First-principles data

Compound  Space group  System  Theory  Remark  Theoretical smallest direct gap [eV]  lab value
BaHgO2  No. 166  -  r²SCANh  -  3.773  -
YGaN2  P-4m2  -  HSE  -  2.781  -
w-indium(III) nitride  -  (0001) in-plane biaxial strain of +1.2%  PBE0  doubtful: the step to a band edge, which was taken from another method's bands, may not hold here  1.366  unstrained InN (P63mc): band gap 0.7 eV (photoluminescence)
Li2ZrN2 (lithium zirconium nitride)  No. 164  (0001) in-plane biaxial strain of +0.8%  GGA-PBEsol  -  2.431  -
cubic aluminium phosphide  -  (001) in-plane biaxial strain of -1.5%  GGA-PBE  -  3.149  unstrained AlP (zincblende, F-43m): smallest direct gap 3.63 eV (at zone centre, extrapolated to 0 K)
antifluorite disodium oxide  -  -  GGA-PBEsol  -  1.951  -
CaCN2 (calcium cyanamide)  No. 166  -  BLYP  -  4.243  -
ZnSiO3 (zinc metasilicate)  No. 167  -  GW (G0W0@PBEsol)  -  4.906  -
BeZnS2  No. 156  (0001) in-plane biaxial strain of -1.5%  GW (G0W0@PBE)  -  4.532  -
Ruddlesden-Popper Sr2TiO4  I4/mmm  -3% biaxial strain in the (001) plane  GGA-PBE  -  2.335  -
InScAl2N4  No. 166  -  r²SCAN  -  2.872  -
antifluorite Li2Te  Fm-3m  -  PBE+D3  doubtful  4.209  -
beta-Li3N  P63/mmc  -  HSE06@PBE  -  3.367  -
Al3Sb2As  No. 119  -  GGA-PBEsol  -  0.874  -
rock-salt lead(II) selenide  -  ε_[001] = +3.6%, uniaxial  GW (G0W0@PBEsol)  -  0.653  unstrained PbSe (rocksalt, Fm-3m): smallest direct gap 0.29 eV (300 K)
cubic diamond (carbon)  -  +1.6% uniaxial deformation along [001], cell otherwise fixed  GLLB-SC  -  6.769  unstrained C (diamond, Fd-3m): smallest direct gap 7.4 eV (single crystal, 300 K, type IIa, optical)
SiO2 (silicon dioxide)  No. 141  -  GW (G0W0@PBE)  -  9.951  SiO2 (P42/mnm): optical gap 8.75 eV (single crystal, 290 K, optical absorption threshold)
antifluorite Li2Se  Fm-3m  -1% biaxial strain in the (111) plane  GW (G0W0@PBE)  -  5.135  -
rock-salt calcium selenide  -  at a pressure of 1.5 GPa  GW (G0W0@PBE)  -  4.555  CaSe (NaCl type, Fm-3m) at ambient pressure: smallest direct gap 4.9 eV (single crystal, 2 K, direct gap at X point)
ordered ZnS0.5Te0.5  No. 115  (001) in-plane biaxial strain of +1.2%  TASK  -  2.301  -
In2GaN3  No. 139  -  GW (G0W0@PBE)  -  1.573  -
InB3N4  No. 215  (001) in-plane biaxial strain of +1.5%  GFN1-xTB (tight binding)  -  3.684  -
half-Heusler HfPtGe  F-43m  -1% biaxial strain in the (110) plane  GGA-PBE  -  1.350  -
Nowotny–Juza lithium zinc nitride  -  -  r²SCAN+D3(BJ)  -  1.134  band gap 1.98 eV (photoacoustic spectroscopy)
GaInN2  P-4m2  -  PBE0@PBE  -  1.944  In0.5Ga0.5N (alloy, wurtzite, P63mc): band gap 1.75 eV (film, 295 K, optical absorption)
Tl3TaS4  No. 217  -  r²SCAN  -  2.950  optical gap 2.6 eV (optical transmittance edge)
TiSiC2  No. 115  -  HSEsol  -  1.541  -
Sr2HgN2  No. 139  -  GGA-PBEsol  -  0.836  -
zinc-blende cadmium telluride  No. 216  ε_biax = +1% in the (001) plane, all other strains zero  PBE+SOC  -  0.393  unstrained CdTe (F-43m): band gap 1.45 eV (298 K)
Rb2PbCl6  Fm-3m  -  HSE06@PBE  -  2.400  -
CsAu (cesium auride)  No. 221  -  HSE06@PBE  -  1.544  -
CrSi2 (chromium disilicide)  No. 181  -  DFT-LDA  -  0.514  smallest direct gap 0.67 eV (optical absorption)